## RuZrTaN2 (R3m)
r2SCAN results
calculated bandgap energy: 0.0 eV

## D1a WNi4
PBEsol results
electronic density of states near the Fermi level (within about 0.2 eV): 0.923 states/eV per atom

## Cu2SrSnSe4 (I-42m)
PET-MAD-S 1.6 (machine-learned potential) results
B0: 34 GPa

## C4H24Cl2N8NiO8Se4 (P-1)
r2SCAN+rVV10 results
electron band mass: 1.76 m0

## C31H27NO (P1), -1.2% biaxial strain in the (100) plane
CHGNet 0.3.0+D3(BJ) (machine-learned potential) results
total energy per atom referenced to zero strain: 0.097 meV atom⁻¹
mean in-plane stress (negative in compression): -0.121 GPa

## Mo2P (I4/mcm), on the lattice of Mo2B
HSE06 results
electronic density of states near the Fermi level (within about 0.2 eV): 0.450 states/eV per atom

## Hg5ZnSe5Te (P3), +3% biaxial strain in the (0001) plane
r2SCAN results
total energy per atom referenced to zero strain: 13.18 meV atom⁻¹
mean in-plane stress (negative in compression): 2.362 GPa

## Ta3Ge (I-4), +3% biaxial strain in the (001) plane
r2SCAN results
length of lattice vector a: 10.67 Å
cell length c: 5.062 Å
density ρ: 14.19 g/cm3
⟨dNN⟩: 2.638 Å
shortest Ge–neighbor distance in the first coordination shell: 2.618 Å
maximum first-shell bond length around germanium: 2.978 Å
measured: unstrained Ta3Ge (Fe3P type, I-4): density 14.83 g/cm³ (X-ray density, X-ray powder diffraction); unstrained Ta3Ge (high-temperature, Fe3P type, I-4): a = 10.36, c = 5.16 Å

## InAl5P2Sb4 (Cm)
mBJ results
hole eff. mass (directional harmonic avg.): 0.245 m0

## Fe2Co3Sn (P-3m1)
MACE-MPA-0 (machine-learned potential) results
G_VRH: 78.89 GPa
Hill-averaged Young's modulus: 208.1 GPa
c11: 330.2 GPa
c12: 136.0 GPa
c13: 115.3 GPa
c33: 330.8 GPa

## Rb3NaAu2Bi2 (Pm)
HSE06 results
length of lattice vector a: 6.524 Å
b-axis length: 6.775 Å
cell length c: 7.051 Å
density ρ: 6.097 g/cm3
⟨dNN⟩: 3.172 Å
angle between the a and c axes of the conventional cell: 107.5 deg

## beta1-K2UF6
PBEsol results
Debye temperature from elastic wave velocities: 272.3 K

## ordered Ba0.5Sr0.5Sn2 (P2/m)
SevenNet-0 (machine-learned potential) results
cell volume per atom: 35 Å3/atom

## MgAgAlSe3 (Cm), Cm order with 57% unlike pairs
B1WC results
calculated bandgap energy: 1.2 eV

## CaAu2Sn7 (I4/mmm)
HSE06 results
electronic density of states near the Fermi level (within about 0.2 eV): 0.414 states/eV per atom

## Ta5CN4 (R-3m), at 3 GPa
HSE06 results
electronic density of states near the Fermi level (within about 0.2 eV): 0.318 states/eV per atom

## Ba2PbS3 (P-3m1)
r2SCAN results
c33: 72.56 GPa
c44: 36.64 GPa
Poisson's ratio (Voigt–Reuss–Hill average): 0.272
vL (polycrystal): 4.023 km s⁻¹
transverse sound velocity vt of the polycrystalline aggregate: 2.253 km s⁻¹
Debye temperature from elastic wave velocities: 237.9 K

## Mg4CdHgTe6 (P1)
MN15-L results
electron band mass: 0.19 m0

## Sr2VNbO6 (C2/m), spins ferromagnetic
v2-sregTM results
electronic density of states near the Fermi level (within about 0.4 eV): 0.304 states/eV per atom

## ScNiGa (P-62m), on the lattice of ScPdGa
PBEsol results
electronic density of states near the Fermi level (within about 0.2 eV): 0.780 states/eV per atom

## LiLa2O3H (Immm), +3% shear strain between [100] and [010]
PBEsol results
hole eff. mass (directional harmonic avg.): 0.902 m0
total energy per atom referenced to zero strain: 2.208 meV atom⁻¹
shear stress: 1.957 GPa

## YbRuIn2 (Cmcm)
HSE06 results
calculated bandgap energy: 0.0 eV

## TaAl (Pm-3m)
PBEsol results
calculated bandgap energy: 0.0 eV
measured: TaAl (phase not stated): band gap 0 eV (metallic, no gap)

## Mg2ZnHgTe4 (Pmm2)
PBEsol results
calculated bandgap energy: 1.0 eV

## anatase TiO2
MACE-MPA-0 (machine-learned potential) results
B0: 176 GPa
measured: bulk modulus 178 GPa (powder, high-pressure X-ray diffraction)

## C4H6S4 (P21/c)
DSH results
calculated lowest direct band-gap energy E_dir: 2.909 eV

## Mn4Co2GaSi (P-4m2)
PET-OMat-S (machine-learned potential) results
cell volume per atom: 12 Å3/atom

## ordered Mg0.5Hg0.5Se (P-6m2)
PBEsol results
c33: 67.59 GPa
c44: 15.67 GPa
Poisson's ratio (Voigt–Reuss–Hill average): 0.389
vL (polycrystal): 3.417 km s⁻¹
transverse sound velocity vt of the polycrystalline aggregate: 1.456 km s⁻¹
Debye temperature from elastic wave velocities: 164.5 K

## NbWSi2C4 (P3m1)
SCAN results
electronic density of states near the Fermi level (within about 0.2 eV): 0.318 states/eV per atom

## CsMnOSe (P4/nmm)
PBEsol+U+SOC results
remark: not the ground state
net spin moment: 1.0 μB per atom

## B2NSb (R3m)
rev-vdW-DF2 results
calculated bandgap energy: 0.0 eV

## AgZn5 (F-43m)
PBEsol+D3(BJ) results
electronic density of states near the Fermi level (within about 0.2 eV): 0.303 states/eV per atom